A two-dimensional crystal of orthorhombic germanium monosulfide [Pnma] (2-layer stack) was studied in rev-vdW-DF2, where its electron affinity equals 3.68 eV. Experimentally, GeS (Pnma) has an electron affinity of 4.11 eV (photoemission ionisation energy minus band gap).